| Formula | Symmetry | System | lab value | Method | Remark | Result |
|---|---|---|---|---|---|---|
| Li2SnTeO6 | R3 | - | Li2SnTeO6 (Pnn2): band gap 4.0 eV | HSE06 | - | computed E_gap 3.1 eV |
| HgPBr | #8 | - | - | PBE+D3(BJ) | - | a 7.624 Å; b lattice parameter 4.382 Å; cell parameter along the c axis 5.737 Å; calculated density 6.040 g/cm3; average nearest-neighbor distance ⟨d_NN⟩ 2.387 Å; conventional-cell β 116.7 ° |
| Ba2ZrTiO6 | Fm-3m | +1.5% biaxial strain in the (001) plane | - | WC | - | mean atomic volume 14 Å3/atom |
| HfSiO₄ | #187 | +2% equibiaxial strain in (101̄0) | unstrained HfSiO4 (phase not stated): electronic permittivity 3.8 | r2SCAN | - | lowest zone-center optical phonon frequency (negative if imaginary) 26.95 cm^-1; ε_∞ (isotropic average) 2.164; n_avg (long-wavelength limit, mean over directions) 1.471 |
| BaSr₂Ti₃O₉ | #123 | +1.6% equibiaxial strain in (001) | - | PET-OMat-S (machine-learned potential) | - | energy difference ΔE with respect to the unstrained lattice 6.297 meV per atom; mean in-plane stress σ_∥ (positive = tensile) 4.864 GPa |
| 1T-TaSe₂ | #164 | - | TaSe2 (P63/mmc): volume 21.58 Å³/atom (diffraction) | rev-vdW-DF2 | - | mean atomic volume 22 Å3/atom |
| M-type YTaO₄ | - | - | band gap 5.0 eV (transmittance) | PBE | - | computed E_gap 4.0 eV |
| HfMoSe₂Te₂ | #10 | - | - | rev-vdW-DF2 | - | calculated density 7.785 g/cm3; average nearest-neighbor distance ⟨d_NN⟩ 2.660 Å; a 6.203 Å; b lattice parameter 3.584 Å; cell parameter along the c axis 6.600 Å; conventional-cell β 91.98 ° |
| ordered TiVSi₁.₅Ge₀.₅ | #25 | - | - | PBEsol | - | mean atomic volume 14 Å3/atom |
| rock-salt GeSe | - | at 4 GPa | GeSe (Pnma) at ambient pressure: volume 22.57 Å³/atom (diffraction) | PBEsol | - | mean atomic volume 20 Å3/atom |
| IrRu₃O₈ | #65 | - | - | GFN1-xTB (tight binding) | without LO-TO splitting | ω_max(Γ) 562 cm^-1 |
| SnBr₄ | #14 | shear strain of +1.5% between the [010] and [001] directions | - | LDA | doubtful | hole eff. mass (directional harmonic avg.) 2.183 mₑ |
| hcp Zn | #194 | uniaxial strain ε = +2% along [0001] | - | PBE+D3(BJ) | - | mean density of states in a window of roughly ±0.2 eV centred on E_F 0.186 states/eV per atom; uniaxial normal stress (compression negative) 2.267 GPa |
| Fe₄Co₃Ni | #229 | - | - | PBEsol | - | a 5.600 Å; calculated density 8.678 g/cm3; average nearest-neighbor distance ⟨d_NN⟩ 2.425 Å |
| AlBN₂ | #156 | shear strain of +0.75% between the [11̄00] and [112̄0] directions | - | GLLB-SC | - | computed E_gap 6.8 eV |
| TeSe₃ | #123 | [001] axis strained by +1.6%, remaining dimensions unchanged | - | PBEsol | - | lowest zone-center optical phonon frequency (negative if imaginary) 58.76 cm^-1 |